Calculated properties

ZnCu2SiO4 (space group P-3m1, #164) / PBEsol (remark: doubtful: it includes the strain energy of another functional's geometry) / formation energy per atom -1.06 eV per atom
Fe3Na3GeO8 (space group P2/m, #10) / PBEsol / spin polarization P close to the Fermi level 0.07 %
hexagonal CdTe, starting prototype: wurtzite / PBEsol / Voigt–Reuss–Hill shear modulus 13.72 GPa / isotropic Young's modulus in the Voigt–Reuss–Hill (VRH) scheme 37.06 GPa / elastic stiffness coefficient c11 60.55 GPa / elastic stiffness coefficient c12 34.23 GPa / elastic stiffness coefficient c13 27.91 GPa; vs expt.: CdTe (F-43m): shear modulus = 13.9 GPa (polycrystal), Young's modulus = 35.9 GPa (ceramic, 298 K, hot pressed)
CoPbF4 (space group I4/mcm, #140) / PBE+U / cell parameter a 5.770 Å / cell length c 11.17 Å
Ni6Pt3Fe2Mn (space group Pmm2, #25) / PBEsol / net magnetization 1.18 μB per atom
antiperovskite Ca3SnO (space group Pm-3m), +2.25% uniaxial strain along [001] / r2SCAN+rVV10 / total energy per atom referenced to zero strain 3.990 meV per atom / uniaxial tensile stress (negative in compression) 2.383 GPa
NiRuSi4 (space group R-3m, #166), at p = 3 GPa / MACE-MPA-0 (machine-learned potential) / atomic volume 14.1 Å3/atom
Cu2Cr6CN (space group Fm-3m, #225), biaxial ε∥ = +1.2%, (111) plane / PBEsol / D(E) averaged from about 0.2 eV below to about 0.2 eV above EF 1.348 states/eV per atom / total energy per atom referenced to zero strain 2.864 meV per atom / mean biaxial stress (tension positive) 3.684 GPa
Zr6MnTe2 (space group P-62m), +3% biaxial strain in the (10-10) plane, other dimensions held / PBE / average distance from each atom to its closest neighbor 2.873 Å / shortest Zr–X distance (X in the first shell) 2.659 Å / first-shell Zr bond distance (max.) 3.747 Å
BiSbTe (space group P3m1) / PBEsol / calculated band gap Eg 0.00 eV
alpha-quartz SiO2, uniaxially strained by +3% along [0001], zero transverse strain / PBE0@PBE / calculated min. direct gap 8.411 eV; vs expt.: unstrained SiO2 (P42/mnm): optical gap = 8.75 eV (single crystal, 290 K, optical absorption threshold)
ordered In0.5Ga0.5As0.5Sb0.5 (space group Pmm2, #25), biaxial ε∥ = +2.4%, (001) plane / PBE (remark: without LO-TO splitting) / highest optical phonon frequency at Γ 204 cm^-1
SnZrMg4O8 (space group P2/m, #10), biaxial ε∥ = +1.5%, (001) plane / LAK (remark: doubtful) / direction-averaged hole mass mh (harmonic mean) 1.586 m0
Zn4CdMgO6 (space group P2/m, #10) / PBEsol (remark: doubtful) / direction-averaged hole mass mh (harmonic mean) 0.710 m0
TaN (space group P6_3/mmc, #194) / PBE (remark: without LO-TO splitting) / highest optical phonon frequency at Γ 651 cm^-1
In2AuAg5 (space group C222, #21), under uniaxial strain of -0.8% in the [010] direction / PBEsol (remark: doubtful) / total energy per atom referenced to zero strain 0.195 meV per atom
R-phase FeBiO3 / r2SCAN+rVV10 / largest on-site spin moment 3.969 μB; vs expt.: ordered moment = 3.75 μB (R3c, for Fe)
hexagonal close-packed Cd / SevenNet-l3i5 (machine-learned potential) / atomic volume 23.0 Å3/atom; vs expt.: volume = 21.59 Å³/atom (diffraction)
brookite TiO2 / PBEsol / atomic volume 10.7 Å3/atom; vs expt.: volume = 10.72 Å³/atom (diffraction)
Zn3CaO4 (space group Amm2, #38), biaxial ε∥ = +2%, (010) plane / mBJ / direction-averaged hole mass mh (harmonic mean) 1.474 m0
ordered Hf0.4Zr0.6O2 (space group R-3m, #166), biaxial ε∥ = +1.5%, (11-20) plane / WC / calculated min. direct gap 3.433 eV
YScTa2O8 (space group P2), +2% uniaxial strain along [010] / PBEsol / total energy per atom referenced to zero strain 1.337 meV per atom / uniaxial tensile stress (negative in compression) 2.015 GPa
PbFeBO4 (space group Pnma) / PBE+U / largest on-site spin moment 4.310 μB
La2GeI2 (space group R-3m, #166) / r2SCAN+D3(BJ) / Voigt–Reuss–Hill shear modulus 14.15 GPa / isotropic Young's modulus in the Voigt–Reuss–Hill (VRH) scheme 35.37 GPa / elastic stiffness coefficient c11 61.08 GPa / elastic stiffness coefficient c12 16.40 GPa / elastic stiffness coefficient c13 10.77 GPa